Task: estimate the r2SCAN meta-GGA result for a neutral Hf-on-Ge antisite in HfGeO4 (I41/a) (24-atom cell).
Answer: computed widest gap near the Fermi level 5.122 eV and computed gap between filled and empty levels 5.122 eV

Task: estimate the HSE06 hybrid DFT result for a neutral Zr vacancy (site 1 of 2) in HfZr3O8 (I-42m) (24-atom cell) (remark: doubtful).
Answer: computed widest gap near the Fermi level 3.204 eV, computed gap between filled and empty levels 1.496 eV, net spin moment of the cell 0.000 μB and largest spin moment on one atom 0.694 μB

Task: estimate the HSE06@PBE result for a P_O center (site 2 of 3) in Cs3AlO3 (P21/c) (1 in 12) (remark: doubtful).
Answer: computed widest gap near the Fermi level 1.546 eV

Q: What does HSE03 give for MnSbS3 (R-3) (remark: doubtful: the step to a band edge, which was taken from another method's bands, may not hold here)?
A: The computed widest gap near the Fermi level is 0.253 eV and the computed gap between filled and empty levels is 0.253 eV.

Q: What does r²SCAN+D3(BJ) give for W3MoS8 (P-6m2)?
A: The computed widest gap near the Fermi level is 0.932 eV and the computed gap between filled and empty levels is 0.932 eV.
Measurements on Mo0.25W0.75S2 (alloy, P63/mmc) find an optical gap of 1.9 eV (1 layer, reflectance contrast at room temperature).

Q: What does HSE06@PBE give for PtPdSe2S2 (P21)?
A: The computed widest gap near the Fermi level is 0.867 eV and the computed gap between filled and empty levels is 0.867 eV.

Task: estimate the rev-vdW-DF2 result for an As_Se center (site 4 of 4) in a sheet of GeSb2Se4 (1 in 16).
Answer: computed widest gap near the Fermi level 0.354 eV and computed gap between filled and empty levels 0.000 eV

Task: estimate the PBE0 result for a Sb_Si center in kalsilite (KAlSiO4) (P63) (1 in 6) (remark: doubtful).
Answer: computed widest gap near the Fermi level 2.678 eV

Q: What does HSE06 hybrid DFT give for a Cd_Fe center in KFeSe2 (C2/c) (1 in 8)?
A: The computed widest gap near the Fermi level is 1.414 eV, the computed gap between filled and empty levels is 0.166 eV, the net spin moment of the cell is 4 μB and the largest spin moment on one atom is 3.551 μB.

Task: estimate the DFT (PBE) result for a v_Sc⁰ center in ScAl3C3 (P63/mmc) (56-atom cell).
Answer: computed widest gap near the Fermi level 0.232 eV and computed gap between filled and empty levels 0.000 eV

Q: What does HSE06 hybrid DFT give for V substituting for Mo in WMoO6 (P4cc) (1 in 4) (remark: doubtful: the moment doesn't fit the electron count, so bands are partly filled on this k-mesh)?
A: The computed widest gap near the Fermi level is 0.756 eV, the computed gap between filled and empty levels is 0.000 eV, the net spin moment of the cell is 0.500 μB and the largest spin moment on one atom is 0.097 μB.

Q: What does DFT (PBEsol) give for RbSbF6 (R-3)?
A: The computed widest gap near the Fermi level is 5.004 eV and the computed gap between filled and empty levels is 5.004 eV.

Task: estimate the DFT (PBEsol) result for a v_S⁰ center (site 2 of 3) in Zn5S3Se2 (Cm) (30-atom cell).
Answer: computed widest gap near the Fermi level 1.445 eV and computed gap between filled and empty levels 1.445 eV

Task: estimate the HSE06 hybrid DFT result for a Zr_Sc center in ScAlO3 (R3c) (25% Zr).
Answer: computed widest gap near the Fermi level 5.907 eV, computed gap between filled and empty levels 0.000 eV, net spin moment of the cell 1 μB and largest spin moment on one atom 0.557 μB

Task: estimate the PBE0 result for zincochromite (ZnCr2O4) (remark: not the ground state).
Answer: computed widest gap near the Fermi level 4.943 eV, computed gap between filled and empty levels 4.943 eV and largest spin moment on one atom 2.911 μB

Task: estimate the DFT (PBEsol) result for Nb substituting for Zr in BaSrHfZrO6 (I-4) (1 in 4).
Answer: computed widest gap near the Fermi level 3.156 eV and computed gap between filled and empty levels 0.000 eV

Q: What does optB88-vdW give for a S_P center in TiPI (P3m1) (1 in 9)?
A: The computed widest gap near the Fermi level is 0.632 eV and the computed gap between filled and empty levels is 0.000 eV.

Task: estimate the DFT-LDA result for a Cl_S center in α-SnS (Pnma) (under +2.4% of biaxial strain in the (100) plane, 1 in 16).
Answer: computed widest gap near the Fermi level 0.892 eV and computed gap between filled and empty levels 0.000 eV
In experiments on undoped SnS (orthorhombic, Pnma), the band gap is 1.09 eV (300 K, direct).

Q: What does PW91 give for Ge3Si5 (R3m)?
A: The computed widest gap near the Fermi level is 0.491 eV and the computed gap between filled and empty levels is 0.491 eV.

Task: estimate the DFT (PBEsol) result for a Si_Ga center (site 4 of 7) in Ga7AlP3As5 (Pm) (14.3% Si) (remark: doubtful).
Answer: computed widest gap near the Fermi level 0.398 eV

Task: estimate the PBE0@PBE result for a neutral Al interstitial in Ga2AlN3 (Cm) (36-atom cell).
Answer: computed widest gap near the Fermi level 1.565 eV, computed gap between filled and empty levels 1.426 eV, net spin moment of the cell 0.999 μB and largest spin moment on one atom 0.156 μB
When Ga2AlN3 (alloy, P63mc) is measured, the band gap is 4.09 eV (film, photoluminescence peak).

Task: estimate the HSE06@PBE result for a Se_i⁰ center in WMo3S2Se6 (P3m1) (36-atom cell).
Answer: computed widest gap near the Fermi level 0.595 eV and computed gap between filled and empty levels 0.595 eV

Q: What does DFT (PBEsol) give for a Sn_P center in cristobalite-like BPO4 (1 in 5)?
A: The computed widest gap near the Fermi level is 4.457 eV and the computed gap between filled and empty levels is 0.000 eV.

Task: estimate the DFT (PBE) result for Mg3SeTe2 (I-4m2).
Answer: computed widest gap near the Fermi level 2.195 eV and computed gap between filled and empty levels 2.195 eV

Q: What does HSE06@PBE give for a v_Te⁰ center in BaTe2 (I4/mcm) (24-atom cell)?
A: The computed widest gap near the Fermi level is 0.852 eV and the computed gap between filled and empty levels is 0.852 eV.

Task: estimate the PBE0@PBE result for GaAl4P5 (Imm2).
Answer: computed widest gap near the Fermi level 2.926 eV and computed gap between filled and empty levels 2.926 eV

Task: estimate the r2SCAN meta-GGA result for a Br_Se center (next to 1 Cd and 3 Mg) in MgCdSe2 (P63mc) (25% Br).
Answer: computed widest gap near the Fermi level 1.275 eV and computed gap between filled and empty levels 0.000 eV

Q: What does DFT (PBE) give for a Sc_i⁰ center in Y2Sc3N5 (C2/m) (30-atom cell)?
A: The computed widest gap near the Fermi level is 0.607 eV and the computed gap between filled and empty levels is 0.000 eV.

Task: estimate the rSCAN result for a neutral Hf vacancy (site 1 of 2) in Hf2GeSiO8 (I-4m2) (36-atom cell) (remark: doubtful: the cell, or its vacuum, may be too small for this result).
Answer: computed widest gap near the Fermi level 3.545 eV and computed gap between filled and empty levels 1.428 eV

Task: estimate the r²SCAN+D3(BJ) result for HfZrS4 (P2/m).
Answer: computed widest gap near the Fermi level 1.212 eV and computed gap between filled and empty levels 1.212 eV

Q: What does PBE+D3(BJ) give for a N_S center in 1T-HfS2 (under +3% of biaxial strain in the (0001) plane, 8.33% N)?
A: The computed widest gap near the Fermi level is 0.722 eV and the computed gap between filled and empty levels is 0.000 eV.
In the lab, undoped HfS2 (P-3m1) shows a band gap of 1.96 eV (indirect).

Task: estimate the DFT (PBE) result for Mo2SSeTe2 (P3m1).
Answer: computed widest gap near the Fermi level 0.465 eV and computed gap between filled and empty levels 0.465 eV